{"formula": "ScInO3", "sg": "P63/mmc", "xc": "PET-MAD-S 1.6 (machine-learned potential)", "volume [Å³/atom]": 12.8}
{"formula": "HfO2", "sg": "Pca21", "experiment": "HfO2 (P21/c): volume = 11.53 Å³/atom (diffraction)", "xc": "revPBE", "volume [Å³/atom]": 11.6}
{"formula": "S1 Se2 Te1 Zr2", "sg": "P3m1, #156", "xc": "DFT-PBEsol", "density of states within about 0.4 eV of the Fermi level [states/eV per atom]": 0.476}
{"formula": "Mg4S2SeTe", "sg": "P3m1", "case": "-4.5% biaxial strain in the (0001) plane, other dimensions held", "xc": "SCAN", "computed smallest direct gap [eV]": 1.755}
{"formula": "epsilon-InSe", "case": "-1.5% equibiaxial strain in (0001)", "experiment": "unstrained InSe (P-6m2): band gap = 1.31 eV (4 K, near-band-edge photoluminescence peak)", "xc": "PBE+D4", "computed band gap [eV]": 0.55}
{"formula": "Mn1 N2 Sn1", "sg": "C2/m, #12", "case": "+1.6% equibiaxial strain in (010)", "xc": "DFT-PBE", "volume [Å³/atom]": 12.2}
{"formula": "ordered PbS0.875Se0.125", "sg": "Fmm2, #42", "xc": "hybrid DFT (HSE06)", "computed band gap [eV]": 1.60}
{"formula": "Heusler MgNi2In", "xc": "DFT-PBE", "computed band gap [eV]": 0.00}
{"formula": "O6 Pb1 Sr2 Ti1", "sg": "P4/mmm, #123", "xc": "DFT (r2SCAN)", "computed band gap [eV]": 1.59}
{"formula": "β-tridymite SiO2", "sg": "P6_3/mmc, #194", "experiment": "SiO2 (amorphous): electron mass = 0.5 m_e (film, tunnelling effective mass, thermally grown thin oxide, Fowler-Nordheim tunnelling)", "xc": "DFT (r2SCAN)", "mean electron effective mass [m_e]": 0.60}
{"formula": "Te3MoO12", "sg": "R-3", "xc": "PET-OMAD-S (machine-learned potential)", "volume [Å³/atom]": 12.8}
{"formula": "monoclinic TaTe2", "sg": "C2/m, #12", "case": "-1% equibiaxial strain in (001)", "experiment": "unstrained TaTe2 (C2/m): band gap = 0 eV (metallic, no gap)", "xc": "rev-vdW-DF2", "computed band gap [eV]": 0.00}